Calculated properties

rhombohedral SrFeBi2O6 (R3, no. 146) (uniaxial strain ε = +2% along [0001]) was studied in B1WC, where its net magnetic moment μ equals 0.4 Bohr magnetons per atom.

monoclinic ordered ZnSe0.2Te0.8 (Cm, no. 8) was studied in CHGNet 0.3.0 (machine-learned potential), where its cell volume per atom equals 28 Å^3/atom.

Within DD-PBE0, α-nitrogen (Pa-3, no. 205) (pressurized to 2 GPa) is found to have a computed smallest direct gap of 13.57 eV. As measured, N2 (Pa-3) has an optical gap of 8.5 eV (film, 6 K, VUV absorption).

Within HSEsol, monoclinic Co2Ag2Cu3 (Cm, no. 8) is found to have a N(E) within ~0.2 eV of E_F of 0.256 states/eV per atom, a near-E_F spin polarization of -17.17 % and a largest on-site spin moment of 2.305 Bohr magnetons.

Within DFT-r2SCAN, tetragonal Ag12AuIn3 (P4/mmm, no. 123) is found to have a N(E) within ~0.4 eV of E_F of 0.298 states/eV per atom.

orthorhombic TaPt6Pb (Cmmm, no. 65) (Cmmm ordered phase) was studied in DFT-r2SCAN, where its N(E) within ~0.4 eV of E_F equals 0.560 states/eV per atom and its energy relative to the ordered P4/mmm structure equals 58.35 meV/atom.

Within HISS+SOC, orthorhombic SrNiS2O (Cmcm, no. 63) (remark: doubtful: it relaxed to a cell whose proportions differ from the given one's by over 8%) is found to have a cell volume per atom of 18 Å^3/atom.

Within PET-MAD-S 1.6 (machine-learned potential), rhombohedral Al5N3PAs (R3m, no. 160) is found to have a cell volume per atom of 14 Å^3/atom.

rhombohedral Ca4As2HBr (R3m, no. 160) (ordering with R3m symmetry, 30% of pairs unlike) was studied in DFT-r2SCAN (remark: doubtful: the cell's symmetry or starting geometry may have kept it from a lower structure), where its enthalpy of formation equals -1.3 eV/atom.

hexagonal TaCoRu (P63/mmc, no. 194) was studied in MACE-MPA-0 (machine-learned potential), where its cell volume per atom equals 14 Å^3/atom.

rhombohedral AlGaS3 (R3m, no. 160) was studied in HSE06+D3, where its cell volume per atom equals 19 Å^3/atom.

orthorhombic Ti6CuRhPt4 (Fmmm, no. 69) was studied in DFT-r2SCAN, where its a-axis length equals 5.619 Å, its lattice constant b equals 5.620 Å, its unit cell dimension c equals 22.73 Å, its theoretical density equals 11.42 g/cm3 and its mean nearest-neighbour distance equals 2.726 Å.

Within DFT-PBEsol, V3B2 (P4/mbm) (remark: doubtful: two programs disagree under PBEsol) is found to have an optical reflectivity at a wavelength of 589 nm of 48.68 %, a k (589 nm) of 2.635 and a k (193 nm) of 2.434.

Within HSE06+D3(BJ), triclinic C10H8Br2Cl2N2Pt (P-1, no. 2) (remark: without LO-TO splitting) is found to have an ω_max(Γ) of 3244 cm⁻¹.

Within DFT-HSE06, tetragonal SrAg2Al2 (P4/nmm, no. 129) (remark: doubtful) is found to have a N(E) within ~0.2 eV of E_F of 0.437 states/eV per atom.

Within DFT-PBEsol, GaSiO3 (P-31m) (remark: without LO-TO splitting) is found to have an ω_max(Γ) of 796 cm⁻¹.

Within DFT-r2SCAN, hexagonal Mn5Pt (P-62m, no. 189) is found to have a N(E) within ~0.2 eV of E_F of 1.200 states/eV per atom, an arithmetic mean of the Voigt and Reuss shear moduli of 132.3 GPa, an aggregate Young's modulus Y (VRH) of 347.3 GPa, a single-crystal elastic constant C11 of 461.0 GPa, a single-crystal elastic constant C12 of 261.9 GPa and a single-crystal elastic constant C13 of 188.9 GPa.

Within DFT-r2SCAN, rhombohedral Mg4PtPd2Ag (R-3m, no. 166) is found to have a theoretical density of 7.882 g/cm3, a mean nearest-neighbour distance of 2.719 Å, an a-axis length of 4.499 Å, a unit cell dimension c of 22.11 Å and a mean distance d_avg of the 8 nearest atoms from the Pt site of 2.723 Å.

Within PET-OMat-S+D3(BJ) (machine-learned potential), monoclinic C5H5FBrN (P21/m, no. 11) is found to have a cell volume per atom of 12 Å^3/atom.

cubic Fe4Co8Al3Si (Pm-3m, no. 221) was studied in PET-OMat-S (machine-learned potential), where its cell volume per atom equals 11 Å^3/atom.

Within r²SCAN+D3(BJ), orthorhombic Ga5AlP4Sb2 (Pmm2, no. 25) (remark: doubtful: it includes the strain energy of another functional's geometry) is found to have an enthalpy of formation of -0.4 eV/atom.

F (R-3m) (at 6 GPa) was studied in r²SCAN+D3(BJ) (remark: doubtful: two programs disagree under rVV10), where its hole effective mass (harmonic mean over directions) equals 2.730 m₀.

tetragonal RuIr6Ni (P4/mmm, no. 123) was studied in DFT-r2SCAN, where its cell volume per atom equals 14 Å^3/atom.

Within DFT (LDA), WSi7C8 (P3m1) (remark: doubtful: it includes the strain energy of another functional's geometry) is found to have an enthalpy of formation of -0.1 eV/atom.